[r2SCAN+U] KNiO2 in P4/nmm: cell volume per atom = 14.3 Å^3/atom
[DFT-PBE] Cs2Tl2Bi in I4/m: cell volume per atom = 52.7 Å^3/atom
[DFT-r2SCAN] NpAsSe in P2_1/m: cell volume per atom = 23.7 Å^3/atom
[DFT-r2SCAN] Sc4ZnGa in I422: cell volume per atom = 21.6 Å^3/atom
[DFT-r2SCAN] cubic Laves phase HfCo2: cell volume per atom = 13.6 Å^3/atom; vs experimental value: volume 13.68 Å³/atom (diffraction)
[DFT-r2SCAN] GdPtAs in P6_3/mmc: cell volume per atom = 20.6 Å^3/atom
[r2SCAN+rVV10] KBrF6 in R-3m: cell volume per atom = 14.5 Å^3/atom
[DFT-PBEsol] YAuGe in P6_3mc: cell volume per atom = 20.3 Å^3/atom; vs experimental value: volume 20.52 Å³/atom (diffraction)
[DFT-r2SCAN] C15 NbCr2 in Fd-3m: cell volume per atom = 13.8 Å^3/atom; vs experimental value: volume 14.13 Å³/atom (diffraction)
[DFT-r2SCAN] Y2Be4O7 in P-4: cell volume per atom = 10.2 Å^3/atom
[DFT-PBE] VReF6 in R-3: cell volume per atom = 15.1 Å^3/atom
[r2SCAN+rVV10] ordered Rb0.5K0.5Cl in R-3m: cell volume per atom = 32.6 Å^3/atom
[DFT-PBE] ThB4 in P4/mbm: cell volume per atom = 10.8 Å^3/atom; vs experimental value: volume 10.83 Å³/atom (diffraction)
[DFT-HSE06] ordered CsHg0.5Zn0.5F3 in Fm-3m: cell volume per atom = 17.2 Å^3/atom
[r2SCAN+U] MnAlVO4 in Imma: cell volume per atom = 10.5 Å^3/atom
[DFT-r2SCAN] Th2Cu2ZnGe in Pmn21: cell volume per atom = 20.7 Å^3/atom
[DFT-r2SCAN] KPt2Ge2 in I4/mmm: cell volume per atom = 22.6 Å^3/atom
[r2SCAN+D4] BiTeCl in Amm2: cell volume per atom = 38.6 Å^3/atom
[DFT-r2SCAN] KRh2P2 in I4/mmm: cell volume per atom = 20.0 Å^3/atom; vs experimental value: volume 19.59 Å³/atom (diffraction)
[r2SCAN+U] SrFe3O4 in Pm-3n: cell volume per atom = 12.4 Å^3/atom
[DFT-r2SCAN] K2P4O11 in C2: cell volume per atom = 16.5 Å^3/atom
[DFT-r2SCAN] RbRu2O6 in Fd-3m: cell volume per atom = 14.2 Å^3/atom
[DFT-PBE] Cs3BO3 in C2, treated as non-magnetic: cell volume per atom = 25.4 Å^3/atom
[DFT-PBE] MgNi3C in Pm-3m: cell volume per atom = 11.1 Å^3/atom